DFT results

Formula  Space group  System  Theory  Result  lab value
V<sub>2</sub>LiH<sub>4</sub>  C2/m  -  r²SCAN  calculated energy band gap 0.00 eV  -
OsMg<sub>2</sub>H<sub>6</sub>  Fm-3m  -  r²SCAN  ΔH<sub>f</sub> -0.40 eV per atom  -
Zn<sub>2</sub>Ni<sub>2</sub>Sr<sub>13</sub>  Immm  ISPIN = 1  r²SCAN  mass per unit volume 3.24 g/cm³; cohesive energy 2.07 eV per atom; electronic DOS g(E<sub>F</sub>) 0.728 per eV per atom  -
LiKO  P4/nmm  -  r²SCAN  net spin moment 0.00 μB/atom  -
Bi<sub>2</sub>Ba<sub>2</sub>O<sub>5</sub>  C2/m  -  r²SCAN  net spin moment 0.00 μB/atom  -
VTlK<sub>2</sub>S<sub>4</sub>  I-42m  -  r²SCAN  r2SCAN-calculated ε<sub>inf</sub> 5.01  -
MnHPO4  C2/c  -  r²SCAN+U  net spin moment 0.00 μB/atom  -
Ca2Fe2O5  Ima2  -  r²SCAN+U  volume per atom 12.4 Å³/atom  Ca2Fe2O5 (Pnma): volume 12.40 Å³/atom (diffraction)
BaTl<sub>2</sub>Te<sub>2</sub>  R-3m  -  a fit to the RPA's screening (on r²SCAN's bands)  screening parameter 1.12 Å⁻¹  -
BaTlCsCl<sub>4</sub>  I4/mmm  -  r²SCAN  net spin moment 0.00 μB/atom  -
Co<sub>8</sub>Te  I4/mmm  -  r²SCAN  largest atom-resolved magnetic moment 1.87 μ_B; μ<sub>0M</sub> 1.52 T; modulus of the electron spin polarization P(E<sub>F</sub>) 64 %; energetic preference for ferromagnetism over the lowest-lying alternative ordering 214 meV per magnetic atom  -
CaLa3CuBi4  R3m  -  GGA-PBE  mass per unit volume 7.51 g/cm³; energy above the lowest-energy combination of other phases 36 meV atom⁻¹; cohesive energy 3.99 eV per atom; electronic DOS g(E<sub>F</sub>) 0.16 per eV per atom  -